{"compound": "Ca2CuO3 (dicalcium cuprate)", "space_group": "Immm", "method": "HSE06 hybrid DFT", "cell volume per atom [Å3/atom]": 12.5, "experiment": "volume = 12.56 Å³/atom (diffraction)"}
{"compound": "barium magnesium germanide BaMgGe", "space_group": "Pnma", "method": "r2SCAN meta-GGA", "cell volume per atom [Å3/atom]": 28.4, "experiment": "BaMgGe (P4/nmm): volume = 28.42 Å³/atom (diffraction)"}
{"compound": "intermetallic AuIn", "space_group": "P4/nmm", "method": "WC", "cell volume per atom [Å3/atom]": 20.8}
{"compound": "intermetallic Ag2In", "space_group": "Cmcm", "method": "SevenNet-0 (machine-learned potential)", "cell volume per atom [Å3/atom]": 19.6}
{"compound": "yttrium scandium vanadium oxide YScV2O8", "space_group": "I-4m2", "method": "PET-OMAD-S (machine-learned potential)", "cell volume per atom [Å3/atom]": 12.4}
{"compound": "ZnSe (zinc selenide)", "space_group": "Fm-3m", "system": "(001) in-plane biaxial strain of +1%", "method": "DFT-LDA", "cell volume per atom [Å3/atom]": 17.9, "experiment": "unstrained ZnSe (F-43m): volume = 22.55 Å³/atom (diffraction)"}
{"compound": "WRuSiGe3", "space_group": "Cm", "method": "r2SCAN meta-GGA", "cell volume per atom [Å3/atom]": 14.5}
{"compound": "In3Ga3Sb2AsP3", "space_group": "Cm", "method": "HSE06 hybrid DFT", "cell volume per atom [Å3/atom]": 26.1}